Calculated properties

1. Co2AgCu (space group R-3m): hybrid DFT (HSE06) calculated bandgap 0.00 eV
2. WAl, (001)-oriented film, about 11 Å thick, with Ga for the outermost Al: DFT (PBEsol) calculated bandgap 0.00 eV
3. Nb5MoN6 (space group P-31m): HSE12 calculated bandgap 0.00 eV
4. C3NH5Br (space group P-1), 2D slab, 2 layers: HSE06+D3 calculated bandgap 4.95 eV
5. GeAsSe (space group C2/m): HISS calculated bandgap 1.41 eV
6. Ta2Cr (space group I4/mmm), (001) surface, 4.8 Å film: r²SCAN+rVV10 calculated bandgap 0.00 eV
7. AuAg8 (space group I4/mmm): v2-sregTM calculated bandgap 0.00 eV
8. InAl2C (space group P63/mmc), (10-10) surface, 8.1 Å film: hybrid DFT (HSE06) calculated bandgap 0.00 eV
9. YbAuSb, (10-10)-oriented film, about 8 Å thick: MS-B86bl (remark: 4f levels left out) calculated bandgap 0.00 eV
10. Fe2PdAl2B2 (space group Cmmm), (100) surface, 4.3 Å film: HISS calculated bandgap 0.00 eV
11. SrPdGa4 (space group Cmcm): DFT (PBEsol) calculated bandgap 0.00 eV
12. TiGeO4, (100) film, about 9 Å thick (on the ordered crystal's own axes), with Hf for the outermost Ti: hybrid DFT (HSE06) calculated bandgap 4.10 eV
13. Y3PdAg2 (space group P-3m1): rMS-RPBEl calculated bandgap 0.00 eV
14. RbK2Bi (space group P-6m2), (11-20) surface, 6.2 Å film: DFT (PBEsol) (remark: doubtful: the gap is so narrow that the bands may be crossed or inverted) calculated bandgap 0.13 eV
15. Co3PtNi3 (space group P6_3/m), (0001) facet, 6.1 Å film: hybrid DFT (HSE06) calculated bandgap 0.00 eV
16. RbKNaCuF6 (space group F-43m): DD-RSH-CAM calculated bandgap 8.81 eV
17. Ba6Sr2Pd (space group Fm-3m), (111) facet, 7.2 Å film: hybrid DFT (HSE06) calculated bandgap 0.00 eV
18. ZrPtPdIn (space group F-43m), (110) surface, 4.6 Å film: DFT (r2SCAN) calculated bandgap 0.00 eV
19. InGa2AsSb2 (space group Cm), (010) facet, 6.5 Å film: hybrid DFT (HSE06) calculated bandgap 0.71 eV
20. MgAl2O4 (space group Cmcm): hybrid DFT (HSE06) calculated bandgap 7.04 eV
21. ZrAuGa, (11-20)-oriented film, about 9 Å thick: hybrid DFT (HSE06) calculated bandgap 0.00 eV
22. ScZrTiAl (space group P4/nmm), (100) facet, 4.2 Å film: hybrid DFT (HSE06) calculated bandgap 0.00 eV
23. Cu2CdGeS4 (space group I-42m), (100) surface, 10.9 Å film: SG4 calculated bandgap 0.81 eV; vs expt.: bulk Cu2CdGeS4 (orthorhombic wurtzite-like, Pmn21): band gap 2.05 eV (quoted from earlier experiment)
24. Sc2S3 (space group R-3c), (10-10) facet, 7.4 Å film: DFT (r2SCAN) calculated bandgap 2.05 eV; vs expt.: bulk Sc2S3 (Fddd): band gap 2.8 eV